At the HISS level, Cu substituting for Ti in TiS3 in P21/m (1 in 8) (remark: doubtful) shows a calculated largest energy gap near the Fermi level of 0.390 eV and a total spin magnetic moment of the cell of 1 Bohr magnetons. In the lab, undoped TiS3 (P21/m) shows a band gap of 1.07 eV (optical absorption).
At the DFT-HSE06 level, a bromine substitutional on selenium in monoclinic Cs2Cd2OSe2 in C2/m (1 in 8) shows a calculated largest energy gap near the Fermi level of 2.281 eV and a calculated energy gap between occupied and unoccupied states of 0.000 eV.